Computed values

When monoclinic K$_{2}$COS$_{2}$·2H$_{2}$O (space group C2) is calculated with DFT-r2SCAN, the net magnetic moment μ is 0.0 Bohr magnetons per atom. We ran r2SCAN+rVV10 on CsLuZn3Se5 (space group R3m) and found that its heat of formation is -1.2 eV/atom. When orthorhombic FeMoP (space group Pnma) is calculated with DFT-r2SCAN, the maximum local moment m$_{max}$ is 0.44 Bohr magnetons, the magnetization is 0.00 T, the abs(P(E$_{F}$)) is 0.0 % and the energy change from FM to the most stable non-FM ordering is -4.4 meV per magnetic atom. We ran r2SCANh on tetragonal Bi$_{2}$Tl$_{3}$O$_{4}$Br$_{3}$ (space group P4/mmm) and found that its heat of formation is -1.1 eV/atom. We ran r2SCAN+rVV10 on Ni5V2O12 (space group P-1) and found that its calculated electronic band gap is 0.6 eV. When orthorhombic Mn$_{2}$PbO$_{4}$ (space group C222$_{1}$) is calculated with r2SCAN+U+rVV10, the maximum local moment m$_{max}$ is 3.25 Bohr magnetons, the magnetization is 0.00 T and the energy change from FM to the most stable non-FM ordering is -24 meV per magnetic atom. When vaterite LuBO$_{3}$ (space group C2/c) is calculated with PBEsol ΔSCF, scaled to measurement, the lowest Ce³⁺ 4f–5d absorption energy is 3.47 eV and the Ce³⁺ 5d → 4f emission band position is 3.33 eV. We ran DFT-r2SCAN on hexagonal Ga$_{2}$La (space group P6/mmm) and found that its incompressibility is 73 GPa. When cubic AlCuNiZr (space group F$\bar{4}$3m) is calculated with r2SCAN+rVV10, the density ρ is 6.96 g/cm3, the formation energy with respect to competing phases is 10 meV/atom, the E$_{coh}$ is 5.20 eV/atom and the DOS at E$_{F}$ is 0.39 per eV per atom. We ran DFT-PBE on matlockite-type BaBrF (space group P4/nmm) and found that its density ρ is 5.01 g/cm3, its formation energy with respect to competing phases is -42 meV/atom and its E$_{coh}$ is 4.59 eV/atom. As measured, it has a density of 4.96 g/cm³ (291 K). When hexagonal K$_{2}$GeF$_{6}$ (space group P6$_{3}$mc) is calculated with DFT-HSE06, the calculated minimum vertical gap between the valence and conduction bands is 8.79 eV. We ran derived from the RPA on formation and cohesion (on PBEsol's orbitals) on orthorhombic Li$_{2}$NaBN$_{2}$ (space group Pnnm) and found that its RPA-calculated energy of formation per atom of nitrogen is -2.48 eV. We ran r2SCAN+U on CuCrF8 (space group P-1) and found that its density ρ is 3.37 g/cm3. We ran DFT-r2SCAN on a (1 1 0) slab of CsCl-type MgY and found that its vacuum work function is 3.6 eV. When tetragonal V$_{4}$Li$_{3}$As$_{4}$ (space group P4mm) is calculated with DFT-r2SCAN, the heat of formation is -0.6 eV/atom. We ran DFT-PBEsol on orthorhombic OsO$_{2}$ (space group Pbcn) and found that its V/N is 10 A^3/atom. In the lab, OsO2 (P42/mnm) shows a volume of 10.75 Å³/atom (diffraction). When Li2Pt (space group Fm-3m) is calculated with DFT-r2SCAN, the net magnetic moment μ is 0.0 Bohr magnetons per atom. We ran DFT-r2SCAN on tetragonal Be$_{3}$P$_{2}$ (space group I4$_{1}$/acd) and found that its net magnetic moment μ is 0.0 Bohr magnetons per atom. When monoclinic VCrNiO$_{5}$ (space group C2/c) is calculated with r2SCAN+rVV10, the heat of formation is -2.2 eV/atom. We ran PBE+D3 on H₂IBrO₂ (space group P1̄, no. 2) and found that its heat of formation is -0.3 eV/atom. When rhombohedral BePt$_{3}$Y$_{2}$ (space group R$\bar{3}$m) is calculated with the learned potential PET-MAD, at its own relaxed structure and not DFT's, the volume after relaxation with a machine learning potential is 17.40 A^3/atom, the ML-potential energy of formation for structures optimised with the same potential is -1.076 eV/atom and the formation energy with respect to competing phases, with relaxations and energies from the same ML interatomic potential is 133 meV/atom. We ran DFT-r2SCAN on GdIr3BeB (space group P63/mmc) and found that its heat of formation is -0.7 eV/atom. When triclinic Cr$_{2}$Mn$_{3}$LiO$_{8}$ (space group P1) is calculated with r2SCAN+U, the density ρ is 4.57 g/cm3. When rhombohedral Rb$_{2}$O (space group R$\bar{3}$m) is calculated with vdW-DF3-opt2, the net magnetic moment μ is 0.0 Bohr magnetons per atom. When CaO4H4(O2) (space group P-1) is calculated with DFT-r2SCAN, the heat of formation is -0.9 eV/atom. When hexagonal MgLiP (space group P6$_{3}$mc) is calculated with LAK, the heat of formation is -0.8 eV/atom. We ran r2SCANh on tetragonal FeAsO$_{4}$ (space group I4$_{1}$md) and found that its maximum local moment m$_{max}$ is 3.94 Bohr magnetons, its magnetization is 0.00 T and its energy change from FM to the most stable non-FM ordering is -96 meV per magnetic atom. In the lab, FeAsO4 (P21/c) shows an ordered moment of 4.01 μB (for Fe, 4.2 K, time-of-flight neutron powder diffraction). We ran r2SCAN+U on double perovskite CrFeBi$_{2}$O$_{6}$ and found that its V/N is 12 A^3/atom. When tetragonal NiMnSrP$_{2}$ (space group P4/nmm) is calculated with DFT-r2SCAN, the heat of formation is -0.9 eV/atom. When orthorhombic MoBrCl$_{3}$ (space group Immm) is calculated with HSEsol, the V/N is 26 A^3/atom. We ran DFT-HSE06 on orthorhombic NbCaO$_{2}$N (space group I2$_{1}$2$_{1}$2$_{1}$) and found that its calculated electronic band gap is 1.8 eV. In experiments on NbCaO2N (alloy, Pnma), the band gap is 2.1 eV (optical absorption edge). We ran DFT-r2SCAN on triclinic VPbNaO$_{4}$ (space group P$\bar{1}$) and found that its heat of formation is -2.2 eV/atom.